When La$_4$Y$_2$SnSiC$_2$ (space group I4/mmm) is calculated with vdW-DF3-opt1, the density of states within about 0.4 eV of the Fermi level is 0.526 states/eV per atom.

Measurements on SnSe2 (P-3m1) at ambient pressure find a volume of 25.73 Å³/atom (diffraction). When SnSe$_2$ (space group R-3m) (at p = 4.5 GPa) is calculated with r2SCAN+rVV10, the volume is 24.0 Å³/atom.

When BaSrSeSO$_8$ (space group P3m1) is calculated with DFT-PBEsol, the volume is 17.6 Å³/atom.

We ran WC on SrCa$_3$Pt$_4$Ga$_2$ (space group C2) (remark: doubtful: it includes the strain energy of another functional's geometry) and found that its energy of mixing from Ca2Pt2Ga and Sr2Pt2Ga in the Immm structure is 7.443 meV/atom.

We ran DFT-PBEsol on ScAl4As5 (space group I-4) and found that its bulk modulus is 68 GPa.

We ran DFT (LDA) on H$_2$Br$_3$ (space group Fdd2) (remark: doubtful) and found that its formation energy is -0.24 eV/atom.

When KCaAs (space group P4/nmm) is calculated with hybrid DFT (HSE06), the volume is 33.7 Å³/atom.

When Nb$_4$GeSiN$_2$ (space group P-6m2) is calculated with DFT-PBEsol, the density of states within about 0.2 eV of the Fermi level is 0.489 states/eV per atom, the shear modulus (Hill average) is 84.62 GPa, the Young's modulus (Hill average) is 224.9 GPa, the elastic constant C11 is 282.4 GPa, the elastic constant C12 is 179.9 GPa and the elastic constant C13 is 187.4 GPa.

We ran PET-OMAD-S (machine-learned potential) on Si$_2$SO$_3$ (space group C2) and found that its volume is 16.7 Å³/atom.

We ran PET-OMAD-S (machine-learned potential) on Mg5CdZn4Sn2 (space group I4/mmm) and found that its volume is 19.2 Å³/atom.

We ran DFT-PBEsol on Mg$_2$Zn$_3$Al (space group R-3m) and found that its lowest optical phonon at the zone centre (negative if imaginary) is 70.83 cm⁻¹, its resistivity from phonons at 300 K (in the basal plane) is 10.49 μΩ cm, its resistivity from phonons at 300 K (along c) is 9.846 μΩ cm, its electron-phonon coupling constant λ is 0.463 and its electrons' mean free path at 300 K is 10.30 nm.

When ordered InSb$_{0.25}$P$_{0.75}$ (space group Cm) is calculated with AM05 (remark: doubtful: it includes the strain energy of another functional's geometry), the formation energy is -0.13 eV/atom.

When ScGaAlN3 (space group P3m1) (+1% uniaxial strain along [1-100]) is calculated with DFT-PBEsol, the lowest optical phonon at the zone centre (negative if imaginary) is 124.6 cm⁻¹, the mean lattice thermal conductivity at 300 K is 9.486 W/(m K), the lattice thermal conductivity across the c axis at 300 K is 10.58 W/(m K), the lattice thermal conductivity along the c axis at 300 K is 7.299 W/(m K) and the mean lattice thermal conductivity at 300 K with a single isotope of each element is 9.516 W/(m K).

When YAgGe (space group P6$_3$mc) is calculated with hybrid DFT (HSE06), the calculated band gap is 0.00 eV.

When NbW$_3$S$_8$ (space group C2/m) is calculated with rVV10, the bulk modulus is 50 GPa.

We ran DFT (r2SCAN) on CsKAgSb (space group P2$_1$/m) and found that its mean electronic relative permittivity is 6.306 and its long-wavelength refractive index (mean over directions) is 2.511.

When Bi3SbTe4I4 (space group P3m1) is calculated with MS1 (remark: doubtful: it includes the strain energy of another functional's geometry), the energy of mixing from BiTeI and SbTeI in the P3m1 structure is 0.219 meV/atom.

When Cs$_2$Li$_2$Cd$_2$Se$_3$S (space group C2) is calculated with DFT (r2SCAN), the calculated band gap is 2.34 eV.

We ran DFT-PBEsol on ScGa$_3$Al$_2$ (space group P-3m1) and found that its volume is 17.0 Å³/atom.

When Al$_2$ZnGeO$_6$ (space group R3) is calculated with rigid-ion Morse (force field), the volume is 9.0 Å³/atom.

We ran hybrid DFT (HSE06) on YRh$_2$NiB (space group P4/mmm) ([100] axis strained uniaxially by +2%) and found that its lowest optical phonon at the zone centre (negative if imaginary) is 94.39 cm⁻¹.

We ran r2SCAN-L on Ru5Ni (space group P-6m2) (at 20 GPa) and found that its density of states within about 0.2 eV of the Fermi level is 0.922 states/eV per atom.

When Ac$_2$Lu$_2$Te$_5$S (space group Cm) is calculated with DFT-PBEsol, the lowest optical phonon at the zone centre (negative if imaginary) is 39.45 cm⁻¹.

When CuNb$_2$S$_5$O (space group P1) is calculated with hybrid DFT (HSE06), the density of states within about 0.2 eV of the Fermi level is 0.189 states/eV per atom.